Sn11Si [Cm] by GFN1-xTB (tight binding) => wavenumber of the lowest-lying optical phonon at the Brillouin zone centre (negative if imaginary) 19.43 1/cm
N3Ti2Zr [No. 63] by PBEsol => enthalpy of formation -1.89 eV per atom
EuRu2GaAs [I4mm], +1.5% biaxial strain in the (001) plane, other dimensions held by PBE (remark: doubtful) => electronic DOS in a window of about ±0.2 eV centered on the Fermi energy 1.162 states/eV per atom, spin polarization around the Fermi energy 58.25 %
hexagonal TeZn [No. 186] by LDA => bulk modulus 55 GPa [experiment: TeZn (zincblende, F-43m): bulk modulus = 51 GPa]
N6Nb2Ti3Zr [No. 156], under 8 GPa pressure by r2SCAN => relative volume variation -2.541 %
HfO8Si2Zr [No. 119] by PBEsol => cell volume per atom 10.8 A^3/atom
ordered W0.5Mo0.5S2 [No. 187], under uniaxial strain of +1.2% in the [0001] direction by GW (G₀W₀@LDA) => calculated energy gap 1.34 eV [experiment: unstrained W0.5Mo0.5S2 (alloy, P63/mmc): band gap = 1.4 eV (photoluminescence at ambient conditions)]
CdMgTe2 [P3m1] by PBE => volumetric mass density 4.631 g/cm3, mean distance to the closest neighbouring atom 2.829 Å, lattice parameter a 4.633 Å, lattice constant c 7.561 Å, average nearest-neighbor distance at the 4-coordinate Mg site 2.821 Å
GaO3Sc [No. 194], under uniaxial strain of -1% in the [0001] direction by PBEsol => lattice parameter a 3.300 Å, lattice constant c 11.62 Å, volumetric mass density 4.932 g/cm3, mean distance to the closest neighbouring atom 1.965 Å, shortest Sc–neighbor distance in the first coordination shell 2.136 Å, maximum distance from Sc to its first-shell neighbors 2.136 Å
Pt2Si [P63/mmc], at 12 GPa by PBE => cell volume per atom 14.3 A^3/atom [experiment: Pt2Si (I4/mmm) at ambient pressure: volume = 15.49 Å³/atom (diffraction)]
Tl [No. 194] by PBE+D3(BJ) => cell volume per atom 29.6 A^3/atom [experiment: volume = 28.57 Å³/atom (297 K, diffraction)]
InSb [No. 166] by PBEsol (remark: doubtful: the k-mesh, or the interpolation on it, may be too coarse) => cell volume per atom 26.2 A^3/atom [experiment: InSb (F-43m): volume = 33.85 Å³/atom (diffraction)]